When rock salt calcium selenide [Fm-3m, no. 225] is calculated with GW (G₀W₀@r²SCAN), the computed band gap is 3.9 eV. Experimentally, CaSe (Fm-3m) has a band gap of 3.85 eV.

When Tl2AgIrCl6 [P-3m1] (on the lattice of Cs2AgIrCl6) is calculated with DFT-LDA, the computed band gap is 1.7 eV.

When Al4BrClI2S4 [P1, no. 1] is calculated with evGW0@PBEsol, the computed band gap is 3.8 eV.

When CaPt3B [P-6m2] is calculated with LDA (VWN), the computed band gap is 0.0 eV.

We ran WC on GeSi3 [P-4m2, no. 115] and found that its computed band gap is 0.4 eV.

We ran HISS+SOC on barium zinc oxysulfide [P3m1, no. 156] and found that its computed band gap is 4.1 eV. In experiments on BaZnOS (Cmcm), the band gap is 3.9 eV (powder, diffuse reflectance).

We ran r2SCAN meta-GGA on NaMgP [P4/nmm] and found that its computed band gap is 2.3 eV.

We ran SCAN0 on Mg3ZnO4 [C2/m] and found that its computed band gap is 6.3 eV.

We ran HISS on B4Ga3P7 [I-4m2, no. 119] (-2% biaxial strain in the (100) plane) and found that its computed band gap is 1.0 eV.

When AuInZr [F-43m, no. 216] (-2.25% biaxial strain in the (111) plane) is calculated with GLLB-SC, the computed band gap is 0.4 eV.

When LiNbTe2 [P63/mmc] is calculated with SCAN0, the computed band gap is 1.6 eV.

When AgIIn2S3 [Cm, no. 8] is calculated with HSE06 hybrid DFT, the computed band gap is 1.8 eV.

We ran vdW-DF-cx on zinc cyanamide [R-3m, no. 166] and found that its computed band gap is 2.0 eV. In the lab, ZnCN2 (I-42d) shows a band gap of 4.32 eV (indirect gap).

When YZr2Ni [P4mm] is calculated with HISS+SOC, the computed band gap is 0.0 eV.

We ran r2SCAN meta-GGA on zinc-blende CdSe [F-43m] (+3% biaxial strain in the (111) plane) and found that its computed band gap is 0.8 eV. Experiment gives unstrained CdSe (sphalerite, F-43m) a band gap of 1.7 eV (300 K, direct).

We ran EV93 on MgGeF4 [Amm2] and found that its computed band gap is 4.1 eV.

We ran DFT (PBEsol) on Ga3In5N8 [Cm, no. 8] (remark: doubtful: the gap is so narrow that the bands may be crossed or inverted) and found that its computed band gap is 0.0 eV.

We ran r²SCAN+rVV10+SOC on CsF5Sn2 [I4/mmm, no. 139] and found that its computed band gap is 3.3 eV.

We ran WC on CaCo2Si2N [I4/mmm] and found that its computed band gap is 0.0 eV.

When MgO5Zn4 [R-3m, no. 166] is calculated with HSE06 hybrid DFT, the computed band gap is 3.2 eV. Measurements on Zn0.8Mg0.2O (alloy, wurtzite, P63mc) find an optical gap of 3.75 eV (film, 300 K, nominal composition, Mg fraction 0.1725 by EDX, Tauc plot of absorption).

We ran HSE06 hybrid DFT on Ba4BiBrTe2 [I4/mmm, no. 139] and found that its computed band gap is 1.1 eV.

We ran PBEsol+DMFT on Br7IMg2V2 [Cm, no. 8] (remark: not the ground state) and found that its computed band gap is 3.0 eV.

When CInTaTi [P-6m2, no. 187] (on the lattice of TiVInC) is calculated with r2SCAN meta-GGA, the computed band gap is 0.0 eV.

When MoS6Zr2 [C2/m, no. 12] is calculated with HSE06 hybrid DFT, the computed band gap is 0.0 eV.